Simulation summary

## antifluorite dicalcium stannide
DFT-PBEsol results
enthalpy of formation: -0.64 eV atom⁻¹

## In2Al2P3As [Amm2]
PET-OMat-S (machine-learned potential) results
average volume per atom: 24.1 Å^3/atom

## Tm₃FeCo₂Si₆ [Immm]
DFT-PBE results
average volume per atom: 15.4 Å^3/atom

## InAl₅N₆ [Cm]
rev-vdW-DF2 results
remark: doubtful: it includes the strain energy of another functional's geometry
enthalpy of formation: -1.27 eV atom⁻¹

## Sc₂AlN₃ [Immm]
MS2 results
direction-averaged hole mass m_h (harmonic mean): 0.416 mₑ

## ordered Cd₀.₅Zn₀.₅S₀.₅Se₀.₅ [P3m1]
PBE+D4 results
remark: without LO-TO splitting
highest Γ-point phonon frequency: 294 cm⁻¹

## In₃B₅N₈ [P3m1]
PET-OMAD-S (machine-learned potential) results
remark: doubtful: it includes the strain energy of another functional's geometry
enthalpy of formation: 0.11 eV atom⁻¹

## SiGeC14 [Imm2], +1.5% biaxial strain in the (100) plane, other dimensions held
DFT-PBE results
mean nearest-neighbour distance: 1.615 Å
shortest Si–neighbor distance in the first coordination shell: 1.768 Å
maximum distance from Si to its first-shell neighbors: 1.824 Å

## barium iron niobate (Ba₂FeNbO₆) [P4/mmm], under biaxial strain of -3% in the (110) plane
AM05 results
remark: not the ground state
density of electronic states g(E) within roughly 0.2 eV on either side of the Fermi level: 0.269 states/eV per atom
spin polarization around the Fermi energy: -34.73 %
largest local magnetic moment (spin contribution): 3.068 μB
E_strained − E_unstrained: 20.14 meV atom⁻¹
avg. in-plane stress (+ = tension): -8.410 GPa

## HfNbCrN₃ [P3m1], under uniaxial strain of +2% in the [0001] direction
AM05 results
density of electronic states g(E) within roughly 0.2 eV on either side of the Fermi level: 0.356 states/eV per atom
spin polarization around the Fermi energy: -6.66 %
largest local magnetic moment (spin contribution): 2.261 μB

## Sc₃GaAl₂N₆ [Cm], [100], [001] shear strain component = +2.25%
DFT-PBEsol results
direction-averaged hole mass m_h (harmonic mean): 1.534 mₑ
E_strained − E_unstrained: 1.978 meV atom⁻¹
shearing stress: 2.315 GPa

## VGa3 [Pm-3n], at 15 GPa
MACE-MPA-0 (machine-learned potential) results
remark: not the ground state
average volume per atom: 13.9 Å^3/atom

## PtAgCuNi [Pmmm]
SevenNet-l3i5 (machine-learned potential) results
remark: without LO-TO splitting
highest Γ-point phonon frequency: 233 cm⁻¹

## Sr₂ZnMoO₆ [Fm-3m]
DFT-PBEsol results
enthalpy of formation: -2.43 eV atom⁻¹

## ZrAl₂Sn [Pmm2], under uniaxial strain of +2% in the [100] direction
MS2 results
density of electronic states g(E) within roughly 0.2 eV on either side of the Fermi level: 0.426 states/eV per atom

## zirconium nitride (ZrN) [P6₃/mmc], under uniaxial strain of -3% in the [1-100] direction
DFT-PBE results
lattice constant a: 3.129 Å
unit-cell edge length c: 5.526 Å
mass per unit volume: 7.319 g/cm3
mean nearest-neighbour distance: 2.257 Å
shortest Zr–neighbor distance in the first coordination shell: 2.257 Å
maximum distance from Zr to its first-shell neighbors: 2.304 Å
experimental value: unstrained ZrN (Fm-3m): density 7.29 g/cm³

## platinum disulfide (PtS₂) [Pa-3]
DFT (LDA) results
density of electronic states g(E) within roughly 0.4 eV on either side of the Fermi level: 0.641 states/eV per atom

## NbW2Al6 [C222]
WC results
density of electronic states g(E) within roughly 0.2 eV on either side of the Fermi level: 0.779 states/eV per atom

## AlBP2 [P-4m2]
DFT-PBE results
enthalpy of formation: -0.27 eV atom⁻¹

## Zr2Ni [I4/mcm], at 2 GPa
PET-OMAD-S (machine-learned potential) results
remark: without LO-TO splitting
highest Γ-point phonon frequency: 237 cm⁻¹

## ordered Sn₀.₇₅Si₀.₂₅ [P-4m2]
PET-OMAD-S (machine-learned potential) results
K_0: 47 GPa

## hexagonal zinc selenide, under biaxial strain of +1% in the (0001) plane
HSE06@PBE results
calculated band gap E_g: 2.13 eV
experimental value: unstrained ZnSe (wurtzite, P63mc): band gap 2.79 eV (300 K, direct)

## hexagonal WSi2 [P6222]
DFT-HSE06 results
calculated lowest direct band-gap energy E_dir: 1.169 eV

## delta-tantalum nitride
DFT-PBEsol results
average volume per atom: 10.5 Å^3/atom
experimental value: TaN (P6/mmm): volume 11.31 Å³/atom (diffraction)

## ordered Na₀.₅Li₀.₅SbSe₂ [Pmm2], under uniaxial strain of -1% in the [001] direction
DFT-r2SCAN results
average volume per atom: 24.6 Å^3/atom

## ordered Ge₀.₃₇₅Si₀.₆₂₅ [Pmm2], under biaxial strain of +3% in the (001) plane
DFT-PBEsol results
maximum distance from Si to its first-shell neighbors: 2.432 Å
lattice strain Δd/d_0 of the (001) planes: -2.683 %

## orthorhombic cadmium stannate
DFT-PBE results
average volume per atom: 13.3 Å^3/atom
experimental value: volume 12.51 Å³/atom (diffraction)

## ordered Sc₀.₂₅Ga₀.₅Al₀.₂₅N [Pm]
revPBE results
m_e*: 0.27 mₑ

## OsTe2 [Pa-3]
DFT-PBEsol results
enthalpy of formation: -0.12 eV atom⁻¹

## tungsten trioxide (WO₃) [P-42₁m], at 8 gigapascals
DFT-r2SCAN results
average volume per atom: 13.5 Å^3/atom
experimental value: WO3 (P21/c) at ambient pressure: volume 13.24 Å³/atom (diffraction)

## ordered Hf₀.₂₅Ti₀.₇₅O₂ [Immm], +3.6% equibiaxial strain in (001), other strain components zero
DFT-r2SCAN results
calculated lowest direct band-gap energy E_dir: 2.297 eV

## Al3GaP4 [Cm]
GW (G0W0@PBE) results
calculated lowest direct band-gap energy E_dir: 2.565 eV